DFT results

[DFT (r2SCAN)] Pd2NiGa (space group P4/mmm): lowest q = 0 optical phonon frequency ν_opt (minus sign if imaginary) = 104.4 cm⁻¹
[DFT (r2SCAN)] TiPd2Sb (space group P4/mmm): intrinsic resistivity at 300 K = 28.0 μΩ-cm
[hybrid DFT (HSE06)] NaCd2GaSe3S (space group Cm): theoretical band gap = 2.19 eV
[DFT-LDA] NiSc2S4 (space group C2/m) (remark: not the ground state): largest local spin magnetic moment μ_spin = 1.165 Bohr magnetons
[SevenNet-l3i5 (machine-learned potential)] ZrIrAuAl (space group F-43m) (remark: doubtful: the cell is unstable against strain in DFT): single-crystal elastic constant C11 = 130.6 GPa, single-crystal elastic constant C12 = 166.8 GPa, single-crystal elastic constant C44 = -295.7 GPa
[rev-vdW-DF2] wurtzite InSb, shear strain of +3.6% between the [1-100] and [0001] directions (remark: without LO-TO splitting): maximum zone-center phonon frequency (no LO-TO splitting) = 169 cm⁻¹ [lab value: unstrained InSb (zinc blende, F-43m): highest zone-centre phonon 180 cm⁻¹ (Raman spectroscopy)]
[TASK] K2LiI2Br (space group Immm): effective mass of electrons = 0.41 mₑ
[DFT (r2SCAN)] LiBaSrO6I (space group R3) (remark: doubtful: the cell is unstable against strain in DFT): bulk modulus = 92 GPa
[PET-OMat-S (machine-learned potential)] SrCr2C2 (space group I4/mmm), +1% biaxial strain in the (001) plane: lowest q = 0 optical phonon frequency ν_opt (minus sign if imaginary) = -39.03 cm⁻¹
[hybrid DFT (HSE06)] Rb5AuO2Te (space group P4/mmm), same cell size and shape as Rb5AgO2Te: ⟨d_NN⟩ = 2.670 angstrom, ⟨d⟩ from the Au site to its 2 NNs = 2.002 angstrom
[HLE16] Ge (space group C2/m) (remark: doubtful: the gap is so narrow that the bands may be crossed or inverted): theoretical minimum direct band gap = 0.037 eV
[DFT (r2SCAN)] PdGaIn4 (space group P4/mmm) (remark: doubtful): average DOS within approximately ±0.2 eV of the Fermi level = 0.295 states/eV per atom
[DD-r²SCANH] ScAlN2 (space group P4/mmm): theoretical band gap = 1.81 eV
[optB88-vdW] PdSe2 (space group P21/c), +2% biaxial strain in the (001) plane (remark: without LO-TO splitting): maximum zone-center phonon frequency (no LO-TO splitting) = 232 cm⁻¹ [lab value: unstrained PdSe2 (orthorhombic puckered pentagonal layered, Pbca): highest zone-centre phonon 271.5 cm⁻¹ (300 K, Raman)]
[rVV10] Pb5SnS5Te (space group P3m1), (11-20) in-plane biaxial strain of -3%: mean atomic volume = 28.3 Å³ per atom
[rVV10] AsSb3Se3Te3 (space group Pm): bulk modulus = 31 GPa